1. MnFe2Si (space group Fm-3m), -1.5% uniaxial strain along [001]: MS0 mean atomic volume 10.6 Å³/atom [experiment: unstrained MnFe2Si (Fm-3m): volume 10.92 Å³/atom (diffraction)]
2. Na₂CuAsSe₄ (space group I4̄2m): v2-sregTM (remark: doubtful: the gap is so narrow that the bands may be inverted) electron effective mass 0.16 m0